{"compound": "K2HOCl", "space_group": "P21/m, #11", "method": "WC", "remark": "doubtful: it includes the strain energy of another functional's geometry", "energy of formation [eV per atom]": -1.73}
{"compound": "SnPtS2Se2", "space_group": "Cm", "method": "PET-MAD-S 1.6+D3(BJ) (machine-learned potential)", "lowest optical phonon at the zone centre (negative if imaginary) [cm⁻¹]": 84.82}
{"compound": "Fe2Co3Pt2Ni", "space_group": "C2", "method": "DFT-PBEsol", "lattice constant a [Å]": 5.149, "lattice constant b [Å]": 5.150, "lattice constant c [Å]": 7.645}
{"compound": "BaC2", "space_group": "C2/c, #15", "system": "(010) surface, 7.1 Å thin film", "method": "DFT-r2SCAN", "remark": "doubtful: the cells may differ in a second way, such as a distortion that only some of them made, so their differences needn't come from the stated change", "electron affinity [eV]": 1.84}
{"compound": "Si2CN4", "space_group": "Aea2, #41", "system": "substitutional manganese impurity at the silicon site, doped with 25% manganese", "method": "DFT-HSE06", "remark": "doubtful: two programs disagree under PBEsol", "largest spin moment on one atom [μB]": 3.012}
{"compound": "Cs2CaSe2", "space_group": "Ibam", "method": "DFT-PBEsol", "bulk modulus [GPa]": 18}
{"compound": "Li3NbO4", "space_group": "I-43m, #217", "system": "substitutional zinc impurity at the lithium site, substituted fraction x = 1/12", "method": "HISS", "calculated widest gap near the Fermi level [eV]": 3.257, "calculated gap between filled and empty levels [eV]": 2.331, "net spin moment of the cell [μB]": 1, "largest spin moment on one atom [μB]": 0.494}
{"compound": "Ru5Ir", "space_group": "P-62m, #189", "system": "neutral ruthenium-on-iridium antisite, 36-atom supercell", "method": "HISS", "density of states within about 0.4 eV of the Fermi level [states/eV per atom]": 0.620}
{"compound": "La3CoAl3Sn2", "space_group": "P-62m, #189", "system": "(10-10) surface, 6.4 Å thin film", "method": "DFT-r2SCAN", "surface energy [J/m²]": 0.89}
{"compound": "Ga4Al3N5P2", "space_group": "Cm", "system": "neutral Al vacancy (site 1 of 3), 28-atom cell", "method": "DFT-r2SCAN", "largest shift of a host atom [Å]": 0.493}
{"compound": "SrNiTeO6", "space_group": "P312", "system": "(11-20) surface, 10.0 Å film", "method": "DFT-r2SCAN", "remark": "doubtful: the cells may be in different spin or electronic states, so their differences needn't come from the stated change", "electron affinity [eV]": 5.85}
{"compound": "orthorhombic SrSnO3", "space_group": "Pnma", "method": "DFT-HSE06", "energy of formation [eV per atom]": -2.27}
{"compound": "ordered Cd0.875Hg0.125S0.875Se0.125", "space_group": "Cm, #8", "system": "substitutional aluminum impurity at the cadmium site (site 4 of 5), substituted fraction x = 1/14", "method": "DFT-r2SCAN", "lattice constant a [Å]": 13.60, "lattice constant b [Å]": 8.345, "lattice constant c [Å]": 9.945, "mean distance from the doped site to its 4 nearest neighbours [Å]": 2.304, "change in volume per atom [%]": -0.526}
{"compound": "RbNaHg2Br6", "space_group": "R-3", "system": "(11-20) surface, 10.7 Å film", "method": "vdW-DF2", "remark": "doubtful: the cells may differ in a second way, such as a distortion that only some of them made, so their differences needn't come from the stated change", "calculated band gap [eV]": 2.44}
{"compound": "ordered Cd0.75Zn0.25S0.5Te0.5", "space_group": "Pm, #6", "system": "neutral zinc vacancy, supercell size: 32 atoms, reference: pure elements", "method": "DFT-r2SCAN", "defect formation energy [eV]": 3.11}
{"compound": "ordered In0.5Al0.5P", "space_group": "Pmm2, #25", "system": "neutral oxygen interstitial defect, 24-atom supercell", "measured": "In0.5Al0.5P (zincblende random alloy, F-43m): smallest direct gap 2.6 eV (film, low-temperature optical absorption)", "method": "DFT-HSE06", "calculated widest gap near the Fermi level [eV]": 2.058, "calculated gap between filled and empty levels [eV]": 2.058}